monoclinic KInS (space group P21/m), +2% biaxial strain in the (001) plane | WC | computed minimum direct energy gap: 1.297 eV
tetragonal Ba4Sb2O (space group I4mm) | LC-ωPBE | computed minimum direct energy gap: 5.311 eV
zinc-blende GaN, +3% shear strain between [110] and [001] | hybrid DFT (HSE06) | computed minimum direct energy gap: 2.890 eV; vs experiment: unstrained GaN (zincblende, F-43m): band gap 3.3 eV (0 K, direct)
AlN (space group F-43m) | evGW0@r²SCAN | computed minimum direct energy gap: 6.412 eV; vs experiment: AlN (F-43m): smallest direct gap 5.93 eV (film, spectroscopic ellipsometry)